Computed values

According to r²SCAN, Ba8Ca3Nb5O24 (space group I4/mmm) has a total magnetic moment per atom of 0.03 Bohr magnetons per atom. Experiment gives CsNbB2O6 (Pmn21) a volume of 14.58 Å³/atom (diffraction). According to HSE06+D3, CsNbB2O6 (space group Pmn21) has a volume of 14.4 A^3/atom. According to HSE06, Mg2Mn3O8 (space group P63mc) has a formation enthalpy of -2.04 eV per atom. According to r²SCAN, a (014)-oriented ordered TiGe0.25Si0.75 surface (space group P21/m) has a vacuum work function of 4.41 eV. According to r²SCAN, a (10-12)-oriented ZrNiIr surface (space group P63/mmc) (spin polarisation off) has a vacuum work function of 4.34 eV. According to r²SCAN, Nd2Ir (space group Pnma) has a volume of 26.6 A^3/atom. According to the study of doping limits (r²SCAN, against HSE06's band edges), Li2O (space group Fm-3m) has an upper limit of the Fermi level under n-type doping, measured down from the CBM of 1.62 eV. At the r²SCAN+rVV10 level, CaCd3S4 (space group P-43m) shows a formation enthalpy of -1.10 eV per atom. At the r²SCAN+rVV10 level, a (11-21)-oriented BaPtBi surface (space group P-6m2) shows a vacuum work function of 3.36 eV. According to r²SCAN, Cd31TiSe32 (space group Pm-3m) has a computed energy gap of 0.00 eV. According to r²SCAN, a (20-1)-oriented BiTeO4 surface (space group Cc) has a surface energy σ of 0.63 J/m^2. According to r²SCAN+rVV10, MgCd24Be7Se32 (space group P-43m) has a Debye average elastic wave velocity (vm) of 2.11 km s⁻¹, a fastest elastic wave speed in any crystal direction of 4.17 km s⁻¹, a minimum sound velocity over all directions of 1.49 km s⁻¹, a polycrystalline acoustic impedance of 21.4 MRayl and a minimum lattice thermal conductivity at 300 K (Cahill model) of 0.48 W/m-K.